DFT results

Tl<sub>3</sub>Cd<sub>2</sub>VF<sub>9</sub> [P-3m1, no. 164] by HSE06 -> calculated direct band gap 1.45 eV
BaPd8P2 [C2/m] by r2SCAN -> abs. cross section per particle volume (small sphere in water, 400–700 nm) 18 μm²/μm³, abs. cross section per particle volume (small sphere in water, 700–1350 nm) 5.5 μm²/μm³
ZrIr<sub>5</sub> [Cmmm, no. 65] by r2SCAN -> plasma frequency 5.25 eV, square root of the mean-square Fermi velocity 4.26 ×10⁵ m/s, product of resistivity and mean free path 8.57 ×10⁻¹⁶ Ω m², ħω_p,min 3.74 eV, largest principal value of ω<sub>p</sub> 5.99 eV, resistivity–mean free path product along the best axis 6.79 ×10⁻¹⁶ Ω m²
Nd5Co21B4 [P6/mmm] by r2SCAN -> bare intraband plasma frequency ħω_p 2.55 eV, minimum unscreened plasma energy over polarizations 2.30 eV, lowest-energy plasmon 14.17 eV, localised surface plasmon Q factor (−ε<sub>1</sub>/ε<sub>2</sub>) for 633 nm light 0.16, percentage of solar radiation absorbed by an opaque slab 38 %, visible light transmittance of a 10 nm film 21 %
Rb<sub>2</sub>Ra<sub>3</sub>Br<sub>8</sub> [C2/m, no. 12] by r2SCAN+rVV10 -> hull distance 140 meV atom⁻¹, cohesive energy per atom 3.64 eV atom⁻¹, mass density 3.88 g/cm³, spin-orbit-corrected formation energy per atom -2.208 eV atom⁻¹
LaW<sub>2</sub>Si<sub>2</sub>C [P4/mmm, no. 123] by r2SCAN -> modulus of rigidity (G) 122 GPa, modulus of elasticity in tension 300 GPa, Poisson's ratio 0.23, mass density 9.72 g/cm³, inverse volume compressibility 184 GPa, elastic anisotropy index Aᵁ 0.25
CaAg2F8 [P4/mcc] by r2SCAN shifted to the HSE06 gap -> static refractive index n(0) 1.68, ion-clamped dielectric constant 2.84, refractive index at 589 nm 1.73, birefringence in the long-wavelength limit 0.145, birefringence at 589 nm 0.163, ν<sub>d</sub> 21
NdMn<sub>3</sub>V<sub>4</sub>O<sub>12</sub> [R-3, no. 148] by r2SCAN+U -> m<sub>e</sub>* in the ab plane 3.0 m_e, effective mass of electrons along the crystallographic c axis 2.2 m_e
La2Pd5Cu2In [P4/mbm] by r2SCAN -> interband part of Im ε(ω) at a photon energy of 0.5 eV 58, interband part of Im ε(ω) at a photon energy of 0.75 eV 42, interband part of Im ε(ω) at a photon energy of 1 eV 35, interband part of Im ε(ω) at a photon energy of 1.25 eV 23, interband part of Im ε(ω) at a photon energy of 1.5 eV 23, interband part of Im ε(ω) at a photon energy of 2 eV 22
Ca<sub>3</sub>NiIn<sub>3</sub>Sn<sub>2</sub> [P-62m, no. 189] by r2SCAN -> atomic volume 24.7 Å^3/atom
YbZnSn [P6<sub>3</sub>mc, no. 186] by HSE06 -> calculated VBM–CBM gap 0.00 eV; vs lab value: band gap = 0 eV (metallic, no gap)
V<sub>4</sub>MoMn [P4/mmm, no. 123] by r2SCAN -> interband part of Im ε(ω) at a photon energy of 0.5 eV 105, interband part of Im ε(ω) at a photon energy of 0.75 eV 68, interband part of Im ε(ω) at a photon energy of 1 eV 32, interband part of Im ε(ω) at a photon energy of 1.25 eV 32, interband part of Im ε(ω) at a photon energy of 1.5 eV 37, interband part of Im ε(ω) at a photon energy of 2 eV 31
ZnGaAsS [R3m, no. 160] by r2SCAN with spin–orbit coupling -> r²SCAN energy gap with spin-orbit interaction 1.39 eV
Nb<sub>6</sub>VSn [Pm-3, no. 200] by r2SCAN -> mean Bader atomic volume of niobium 17.8 Å3, mean Bader atomic volume of vanadium 14.2 Å3, mean Bader atomic volume of tin 22.5 Å3
Cu<sub>2</sub>HfSeS<sub>2</sub> [C2/m, no. 12] by r2SCAN -> C<sub>46</sub> 1.1 GPa
Li<sub>5</sub>Zn<sub>2</sub>Al<sub>2</sub> [P-3m1, no. 164] by r2SCAN -> real part of the dielectric constant at a wavelength of 633 nm -5.0, ε″(633 nm) 5.7
Sr<sub>2</sub>AgSi<sub>3</sub> [Fmmm, no. 69] by r2SCAN -> mean Bader atomic volume of strontium 19.6 Å3, mean Bader atomic volume of silver 26.4 Å3, mean Bader atomic volume of silicon 25.9 Å3
Rb<sub>2</sub>GeCl<sub>2</sub>F<sub>4</sub> [C2/m, no. 12] by r2SCAN -> Cl 3p orbital occupancy per atom 5.5, occupied Cl 3p band center relative to the valence band maximum -0.69 eV, F 2p orbital occupancy per atom 5.6, occupied F 2p band center relative to the valence band maximum -2.53 eV
La<sub>3</sub>Ga<sub>3</sub>Ge [Imm2, no. 44] by r2SCAN -> modulus of rigidity (G) 41.5 GPa, modulus of elasticity in tension 101 GPa, Poisson's ratio 0.22, mass density 6.33 g/cm³, inverse volume compressibility 59.0 GPa, elastic anisotropy index Aᵁ 0.16
Cr<sub>5</sub>O<sub>2</sub>(PO<sub>4</sub>)<sub>2</sub> [P-1, no. 2] by r2SCAN+U -> EFG V<sub>zz</sub> (P) 2.97 ×10²¹ V/m², electric field gradient asymmetry η at the phosphorus nucleus 0.87
PdPt<sub>8</sub>Cu<sub>2</sub> [C2/m, no. 12] by r2SCAN -> resistivity × MFP, worst axis 13.2 ×10⁻¹⁶ Ω m²
FeNi9Ga2 [P4/mmm] by r2SCAN -> bare intraband plasma frequency ħω_p 4.18 eV, minimum unscreened plasma energy over polarizations 3.88 eV, lowest-energy plasmon 13.15 eV, localised surface plasmon Q factor (−ε<sub>1</sub>/ε<sub>2</sub>) for 633 nm light 0.50, percentage of solar radiation absorbed by an opaque slab 31 %, visible light transmittance of a 10 nm film 18 %
Chevrel-phase PrMo<sub>6</sub>S<sub>8</sub> by r2SCAN -> atomic volume 18.7 Å^3/atom
PrY<sub>3</sub>V<sub>4</sub>O<sub>16</sub> [C222, no. 21] by r2SCAN shifted to the HSE06 gap (remark: 4f levels left out) -> direct-transition absorption onset at α = 1 × 10⁴ cm⁻¹ 4.83 eV, calculated E<sub>onset</sub> − E<sub>g</sub> 0.33 eV, direct-transition absorption onset at α = 10 × 10⁴ cm⁻¹ 5.22 eV, 589 nm absorption coefficient due to k-conserving transitions 0.00 per μm, maximum theoretical PV efficiency for a 0.5-micrometer-thick absorber (direct absorption only) 0.0 %
Ag5ZnSn [P4/mmm] by r2SCAN -> dip position in the reflection spectrum 460 nm, reflectivity at the bottom of the spectral dip 48 %
La<sub>3</sub>Au<sub>2</sub>N [C2/c, no. 15] by r2SCAN -> interband part of Im ε(ω) at a photon energy of 3 eV 8.4, interband part of Im ε(ω) at a photon energy of 5 eV 7.8
NdMnSi<sub>2</sub> [Cmcm, no. 63] by r2SCAN (remark: 4f moments left out) -> relative change in magnetic moment per unit volumetric strain, (dM/M)/(dV/V) 1.33, inverse volume compressibility 83.3 GPa
KInSe [Cmcm, no. 63] by r2SCAN+rVV10 shifted to the HSE06 gap -> refractive index along the a axis at 589 nm 2.69, refractive index along the b axis at 589 nm 2.70, refractive index along the c axis at 589 nm 1.01
SrAg(SO<sub>4</sub>)<sub>2</sub> [P-1, no. 2] by r2SCAN -> modulus of rigidity (G) 24.6 GPa, modulus of elasticity in tension 64.5 GPa, Poisson's ratio 0.31, mass density 4.24 g/cm³, inverse volume compressibility 52.3 GPa, elastic anisotropy index Aᵁ 1.1
YZrRu<sub>6</sub>B<sub>4</sub> [Pmmm, no. 47] by r2SCAN -> atomic volume 12.8 Å^3/atom
Sr<sub>10</sub>Mg<sub>4</sub>FeMo<sub>5</sub>O<sub>30</sub> [P-1, no. 2] by r2SCAN+U -> magnetic moment per atom 0.00 μB/atom
Mn<sub>2</sub>Fe<sub>2</sub>NiIrGa<sub>2</sub> [P-4m2, no. 115] by r2SCAN -> Mn 3d orbital occupancy per atom 5.7, manganese 3d band centre (filled states only, Fermi level at zero) -2.54 eV, Fe 3d orbital occupancy per atom 6.8, iron 3d band centre (filled states only, Fermi level at zero) -2.09 eV, Ni 3d orbital occupancy per atom 8.8, nickel 3d band centre (filled states only, Fermi level at zero) -2.25 eV